DFT results

V$_{2}$WO$_{6}$ [P4$_{2}$/mnm]
functional: HSE06 hybrid DFT
density of states within about 0.4 eV of the Fermi energy: 0.000 states/eV per atom
highest spin moment of any atom: 1.650 μB
measured: ordered moment = 0.9 μB (for V, neutron powder diffraction)